Simulation summary

Compound & Space group & Case & Functional & Result & measured \\
\hline
(100) IrPdGe$_2$ surface & Pmn2$_1$ & 7.3 Å thick & r²SCAN & average nearest-neighbor distance ⟨d$_{NN}$⟩ 2.424 angstrom; slab thickness between the outermost nuclei 5.528 angstrom; shortest interatomic distance 2.402 angstrom & - \\
FrLi$_2$As & - & (010)-cut slab, thickness: approx. 14 Å, indexing: ordered cell, substitution: In for outermost Li & HSEsol & electron affinity (EA) 3.08 eV & - \\
ZnHgSe$_2$ & Cm & - & SevenNet-0+D3(BJ) (machine-learned potential) & bulk modulus B$_0$ 53 GPa & - \\
Ba$_4$Cu$_8$Te$_3$Se$_5$ & Pm & - & M05 & calculated energy gap 2.30 eV & - \\
alpha-cristobalite SiO$_2$ & P4$_1$2$_1$2 & - & r²SCAN & mean atomic volume 14.3 Å^3/atom & volume = 14.36 Å³/atom (301 K, diffraction) \\
VMnFeCo & F-43m & (110) surface, 4.0 Å film & PBEsol+DMFT & largest persistent d-electron local moment in the paramagnet 3.491 μ_B; max. instantaneous d moment 3.659 μ_B & - \\
Ca$_2$AuAg & Fm$\bar{3}$m & $\mathrm{Pb_{Au}}$, substitution level 1/8 & r²SCAN & a 7.313 angstrom; average distance from the dopant site to its 8 nearest neighbors 3.246 angstrom; volume change per atom 1.613 % & - \\
Lu$_2$NbVO$_8$ & I$\bar{4}$m2 & - & WC & calculated energy gap 3.27 eV & - \\
HgZn$_2$SSe$_2$ & Pm & neutral $\mathrm{O_{i}}$, 24-atom host supercell & PBE0 & calculated widest gap in the density of states around E$_F$ 2.483 eV; calculated HOMO-LUMO gap 2.483 eV & - \\
RuIr$_5$ & P4/mmm & - & mBEEF & electronic density of states near the Fermi level (within about 0.2 eV) 0.888 states/eV per atom & - \\
HfZrBi & I4mm & neutral Zr-on-Bi antisite, 27-atom cell & rev-vdW-DF2 & electronic density of states near the Fermi level (within about 0.4 eV) 0.864 states/eV per atom & - \\
ZrAlMoN$_3$ & I4mm & $\mathrm{S_{N}}$ (next to 4 Al, 1 Mo and 1 Zr), with 6.67% sulfur & r²SCAN & electronic density of states near the Fermi level (within about 0.4 eV) 0.361 states/eV per atom & - \\
orthorhombic Cu$_2$GeSe$_3$ & - & $\mathrm{Ru_{Cu}}$, substitution level 1/10 & r²SCAN & electronic density of states near the Fermi level (within about 0.4 eV) 0.260 states/eV per atom & - \\
Hf$_3$TiBi$_4$ & Pmmn & 2D slab, 2 ML & r²SCAN+D3(BJ) & electron work function 4.43 eV & - \\
Ba$_8$Pd$_4$Te$_3$S & C2/m & - & PBEsol & mean atomic volume 36.6 Å^3/atom & - \\
(010) Y$_3$Ni$_2$Si$_2$ surface & Immm & 4.1 Å thick & r²SCAN & average nearest-neighbor distance ⟨d$_{NN}$⟩ 2.447 angstrom; slab thickness between the outermost nuclei 2.846 angstrom; shortest interatomic distance 2.268 angstrom & - \\